Calculated properties

compound  symmetry  system  functional  remark  result  observed
CsCl-type MnHg  #221  -0.5% axial strain in the [001] direction  PET-OMat-S (machine-learned potential)  -  atomic volume 18.5 Å³/atom  unstrained MnHg (Pm-3m): volume = 18.21 Å³/atom (diffraction)
Hf₃Sr₂BaO₉  #65  with the lattice vectors of BaSr₂Ti₃O₉  PBE  -  average nearest-neighbor distance ⟨dNN⟩ 2.136 angstrom; average distance from the Hf site to its 6 nearest neighbors 1.987 angstrom  -
wurtzite SiGe  P63mc  +1.2% uniaxial strain along [11-20]  LDA  -  strain energy per atom 1.487 meV atom⁻¹; uniaxial stress (+ tensile, − compressive) 1.919 GPa  -
Sn  #148  -  PBE  -  volumetric mass density 6.129 g/cc; average nearest-neighbor distance ⟨dNN⟩ 2.904 angstrom; unit-cell edge length a 11.51 angstrom; c-axis length 6.729 angstrom; smallest separation between any tin atom and another atom 2.904 angstrom  Sn (white tin, I41/amd): density = 7.28 g/cm³ (293 K)
NiAlCo₂  #187  -  MACE-MPA-0 (machine-learned potential)  -  elastic constant C44 73.92 GPa; ν_VRH 0.302; polycrystalline longitudinal elastic wave velocity vl 6.212 km/s; transverse wave speed cT in a polycrystalline solid 3.311 km/s; Debye temperature ΘD from the average sound velocity 486.4 K  -
TaTiSiGe  #8  -  revPBE  -  computed energy band gap 0.00 eV  -
Ta5VC6  C2/m  -  optB88-vdW  -  enthalpy of formation -0.70 eV per atom  -
alpha-Rh₂O₃  -  +0.5% (10-10) biaxial strain  PBE  doubtful  effective mass of electrons 2.63 m₀  -
ordered SnS₁.₅Se₀.₅  #26  +1.2% axial strain in the [010] direction  HSE06@PBE  -  computed energy band gap 1.31 eV  -
HfZr2SnO8  Amm2  +1% biaxial strain in the (010) plane  CHGNet 0.3.0 (machine-learned potential)  -  strain energy per atom 1.263 meV atom⁻¹; average in-plane normal stress (+ tensile, − compressive) 1.747 GPa  -
InN  -  -2.25% (0001) biaxial strain  LAK  -  atomic volume 15.7 Å³/atom  unstrained InN (P63mc): volume = 15.39 Å³/atom (diffraction)
ZrGeSi₂S₈  #82  -  MACE-MPA-0 (machine-learned potential)  -  enthalpy of formation -0.48 eV per atom  -
ordered Mg₀.₅Zn₀.₅O  #31  -  PET-OMat-S (machine-learned potential)  -  atomic volume 12.3 Å³/atom  -
GeS  #216  -  PET-OMat-S (machine-learned potential)  doubtful: it includes the strain energy of another functional's geometry  enthalpy of formation 0.01 eV per atom  GeS (Pnma): formation enthalpy = -69 kJ/mol (298 K)
4H-ZnS  P63mc  started as P63mc  LAK  -  computed direct gap Eg,dir 3.357 eV  band gap = 3.85 eV (4H)
Ir₄Eu₃Ge₁₆  #139  -  PBE+U  -  largest atomic spin magnetic moment 6.740 μB  -